{"compound": "YZnSn", "space_group": "P63/mmc", "system": "+0.5% (0001) biaxial strain", "method": "PBEsol", "DOS within ~0.2 eV of EF [states/eV per atom]": 0.457, "elastic strain energy [meV atom⁻¹]": 0.586, "avg. in-plane stress (+ = tension) [GPa]": 0.676}
{"compound": "VSnS3Se", "space_group": "Ima2", "system": "-2% (001) biaxial strain", "method": "PET-OMat-S (machine-learned potential)", "elastic strain energy [meV atom⁻¹]": 3.321, "avg. in-plane stress (+ = tension) [GPa]": -1.216}
{"compound": "SrCaNi8Sn4", "space_group": "I422", "system": "+2.4% biaxial strain in the (110) plane", "method": "PBEsol", "DOS within ~0.4 eV of EF [states/eV per atom]": 0.727, "elastic strain energy [meV atom⁻¹]": 7.377, "avg. in-plane stress (+ = tension) [GPa]": 3.086}
{"compound": "HfTaNb4B8", "space_group": "C2/m", "system": "+2.25% (001) biaxial strain, out-of-plane dimension fixed", "method": "PBEsol", "DOS within ~0.4 eV of EF [states/eV per atom]": 0.263, "elastic strain energy [meV atom⁻¹]": 22.44, "avg. in-plane stress (+ = tension) [GPa]": 14.72}
{"compound": "C14H12O8S4", "space_group": "P-1", "system": "+1% [001] uniaxial strain", "method": "r²SCAN+D3(BJ)", "volume per atom [A^3/atom]": 11.1, "experiment": "unstrained C14H12O8S4 (P-1): volume 11.43 Å³/atom (100 K, diffraction)"}
{"compound": "Ti2MoAl", "space_group": "P4/mmm", "method": "LDA", "E_form [eV/atom]": -0.36}
{"compound": "Ag3NbSeTe3", "space_group": "R3m", "method": "PBEsol", "remark": "without LO-TO splitting", "highest-frequency Γ mode without LO–TO splitting [cm⁻¹]": 279}
{"compound": "BaMg2P2O8", "space_group": "P-3", "system": "-2% (0001) biaxial strain", "method": "TASK", "calculated energy band gap [eV]": 8.03}
{"compound": "C4H7BrINS2", "space_group": "Cc", "method": "r²SCAN+D3(BJ)", "calculated lowest direct band-gap energy E_dir [eV]": 2.677}
{"compound": "C10H10Br4N2Pt", "space_group": "C2/m", "method": "r²SCAN+D3(BJ)", "electron effective mass m* [m0]": 2.97}
{"compound": "ZrW2HfC4", "space_group": "C2/m", "method": "r2SCAN", "calculated energy band gap [eV]": 0.00}
{"compound": "Ta2Nb4FeIr", "space_group": "Pm", "method": "PBEsol", "volume per atom [A^3/atom]": 16.3}
{"compound": "K2BaIrO5", "space_group": "Immm", "method": "SG4", "calculated energy band gap [eV]": 0.00}
{"compound": "BeSe2", "space_group": "Pnnm", "system": "at 6 GPa", "method": "PBEsol", "volume per atom [A^3/atom]": 16.0}
{"compound": "BaSrMg2In6", "space_group": "C222", "system": "-1.5% (001) biaxial strain", "method": "r²SCAN+SOC", "calculated energy band gap [eV]": 0.00}
{"compound": "Si2H12B2N2", "space_group": "P21/c", "method": "r²SCAN+rVV10", "volume per atom [A^3/atom]": 9.1}
{"compound": "SrPb3Po4", "space_group": "Pm-3m", "method": "r2SCAN", "Voigt-Reuss-Hill Poisson ratio ν_VRH": 0.250, "polycrystalline longitudinal sound velocity [km s⁻¹]": 2.808, "S-wave velocity of the polycrystalline material [km s⁻¹]": 1.621, "θD from the mean sound velocity [K]": 159.5}
{"compound": "Ca3MgTe4O16", "space_group": "C2", "method": "PBEsol", "calculated lowest direct band-gap energy E_dir [eV]": 1.693}
{"compound": "C14H10", "space_group": "P21", "system": "at 1.5 GPa", "method": "HSE06+D3(BJ)", "remark": "without LO-TO splitting", "highest-frequency Γ mode without LO–TO splitting [cm⁻¹]": 3260, "experiment": "C14H10 (P21) at ambient pressure: highest zone-centre phonon 3088 cm⁻¹ (295 K, Raman scattering)"}
{"compound": "Mn2RuSn", "space_group": "F-43m", "system": "ferromagnetic alignment", "method": "PBEsol", "net magnetic moment μ [μB/atom]": 1.64}
{"compound": "PdCu", "space_group": "Pmmn", "method": "PBEsol", "B0 [GPa]": 185}
{"compound": "LaGe3", "space_group": "P63/mmc", "method": "PET-OMat-S (machine-learned potential)", "B0 [GPa]": 56}
{"compound": "Sc2Rh4Cu2B", "space_group": "I4/mmm", "method": "PBEsol", "E_form [eV/atom]": -0.70}
{"compound": "Sc2MnAuC", "space_group": "P4/mmm", "method": "PBEsol", "remark": "not the ground state; doubtful", "maximum site-projected spin moment [Bohr magnetons]": 1.350, "magnetocrystalline anisotropy per atom (positive favours an easy axis over an easy plane) [meV atom⁻¹]": -0.114, "magnetocrystalline anisotropy energy per unit volume (positive values favor an easy axis) [MJ/m³]": -1.214}
{"compound": "BaPdSn2", "space_group": "Cmcm", "method": "rev-vdW-DF2", "remark": "doubtful: it includes the strain energy of another functional's geometry", "E_form [eV/atom]": -0.73}
{"compound": "C12H14Ru", "space_group": "P212121", "method": "PET-OMAD-S+D3(BJ) (machine-learned potential)", "lowest optical-branch frequency at the BZ center (negative for an imaginary mode) [cm⁻¹]": -66.03}
{"compound": "carbon dioxide (CO2)", "space_group": "C2/c", "system": "at 3 GPa", "method": "HSE06+D3(BJ)", "volume per atom [A^3/atom]": 12.9, "experiment": "CO2 (Pa-3) at ambient pressure: volume 14.82 Å³/atom (150 K, diffraction)"}
{"compound": "BaSr2Mg3O6", "space_group": "C2", "method": "HSE06+BSE", "BSE refractive index at 589 nm": 1.940}
{"compound": "C6H14S5", "space_group": "C2", "system": "at 3 GPa", "method": "r²SCAN+D3(BJ)", "electron effective mass m* [m0]": 1.06}
{"compound": "HfZr2Mn3", "space_group": "P-3m1", "system": "no spin", "method": "LDA", "remark": "doubtful: it includes the strain energy of another functional's geometry", "E − EFM (FM-initialized reference) [meV per Mn atom]": -559.7}
{"compound": "Mg4RhPd2Ag", "space_group": "R-3m", "system": "+3% biaxial strain in the (0001) plane", "method": "r2SCAN", "a-axis length [angstrom]": 4.614, "lattice constant c [angstrom]": 21.61, "crystal density [g/cc]": 6.513, "mean nearest-neighbour distance [angstrom]": 2.655, "shortest Ag nearest-neighbour distance [angstrom]": 2.791, "largest Ag–ligand distance in the first coordination shell [angstrom]": 3.192}
{"compound": "Mg6ZnAl", "space_group": "P4/mmm", "method": "HSE06", "remark": "doubtful: it includes the strain energy of another functional's geometry", "E_form [eV/atom]": 0.00}